Computed values

Al4As3Sb [R3m]
functional: PBEsol
remark: without LO-TO splitting
ω$_{max}$(Γ): 375 cm-1

Mn$_4$FeNiB$_4$ [C2/m, #12]
functional: revPBE
mean density of states in a window of roughly ±0.2 eV centred on E$_F$: 0.654 states/eV per atom
spin polarization around the Fermi energy: -0.93 %
maximum local spin moment: 2.223 μB

FeMoPBi [P3m1, #156], +1.12% shear strain between [0001] and [1-100]
functional: LDA
total magnetic moment per atom: 0.00 μB per atom

Ba$_2$SrO$_3$ [P-3m1, #164]
functional: PBE
m$_e$*: 0.50 m_e

AgTaS3 [R3c]
functional: vdW-DF-cx
atomic volume: 19.8 A^3/atom
lab value: AgTaS3 (Cmc21): volume = 18.39 Å³/atom (diffraction)

Ta$_3$VN$_4$O$_4$ [Cm, #8], on the lattice of Ta3NbN4O4
functional: PBEsol
calculated energy band gap: 1.30 eV

B-phase vanadium(IV) oxide, +6.75% shear strain between [010] and [100]
functional: PBE
total magnetic moment per atom: 0.33 μB per atom

TaReTe$_4$ [P-6m2, #187]
functional: r2SCAN
mean density of states in a window of roughly ±0.2 eV centred on E$_F$: 0.740 states/eV per atom